## CrPd<sub>6</sub>Rh in P4/mmm, #123
GGA-PBEsol results
remark: not the ground state; doubtful
volume: 14.2 Å3/atom

## Ni<sub>3</sub>Zr<sub>5</sub> in P4/mmm, #123
GGA-PBEsol results
volume: 17.4 Å3/atom

## BaO<sub>3</sub>Ru in P6<sub>3</sub>mc, #186, under biaxial strain of -3% in the (10-10) plane
GGA-PBEsol results
volume: 13.6 Å3/atom
experiment: unstrained BaO3Ru (R-3m): volume 13.78 Å³/atom (diffraction)

## K2Ga2IBr5 in P1
GGA-PBEsol results
volume: 32.7 Å3/atom

## TaGe2 in Pnma
HSE12 results
volume: 16.7 Å3/atom
experiment: TaGe2 (P6222): volume 15.79 Å³/atom (diffraction)

## A15 SnV<sub>3</sub>
r²SCAN results
volume: 15.0 Å3/atom
experiment: volume 15.44 Å³/atom (diffraction)

## As<sub>4</sub>TeY<sub>5</sub> in Immm, #71
BEEF-vdW results
volume: 25.8 Å3/atom

## Au<sub>3</sub>EuGa in I4mm, #107
r²SCAN results
volume: 21.4 Å3/atom

## Cd<sub>2</sub>InO<sub>6</sub>Sb in R3, #146
r²SCAN results
volume: 12.6 Å3/atom

## SrMg2P2 in I4/mmm
HSE06 results
volume: 22.5 Å3/atom

## Bi<sub>8</sub>Ga<sub>3</sub>In<sub>5</sub> in C2/m, #12
LDA results
volume: 27.8 Å3/atom

## BaAl2ZrO6 in P21/c, -2.4% biaxial strain in the (001) plane
MACE-MPA-0 (machine-learned potential) results
volume: 13.9 Å3/atom

## VMoNi8 in Pmmm
r²SCAN results
volume: 11.2 Å3/atom

## CoPSe in P2<sub>1</sub>/c, #14, at 3 gigapascals
SOGGA11 results
volume: 14.6 Å3/atom

## HgKO in C2/m, #12
GGA-PBEsol results
volume: 24.8 Å3/atom

## Li3NiO2 in P42/mnm
mBEEF results
volume: 10.5 Å3/atom

## PuSi3 in P4/mmm
GGA-PBEsol results
volume: 15.7 Å3/atom

## MgYNi4 in F-43m, -2% uniaxial strain along [110]
r²SCAN results
volume: 13.8 Å3/atom

## C2H8ClN5O in P-1, -4.5% uniaxial strain along [001]
PET-OMAD-S+D3(BJ) (machine-learned potential) results
volume: 9.2 Å3/atom
experiment: unstrained C2H8ClN5O (P-1): volume 9.67 Å³/atom (120 K, diffraction)

## CeIn<sub>2</sub> in Cmmm, #65
GAM results
volume: 28.5 Å3/atom

## Pd<sub>3</sub>Se<sub>4</sub> in Fd-3m, #227
HSE06 results
volume: 20.7 Å3/atom

## teepleite (BClH<sub>4</sub>Na<sub>2</sub>O<sub>4</sub>)
MACE-MPA-0+D3(BJ) (machine-learned potential) results
volume: 10.4 Å3/atom
experiment: volume 10.64 Å³/atom (diffraction)

## Ta7Co in Pm-3, +1.5% biaxial strain in the (001) plane
r²SCAN results
volume: 17.6 Å3/atom

## Ta4Pd in I4/m, at 10 GPa
r²SCAN results
volume: 16.7 Å3/atom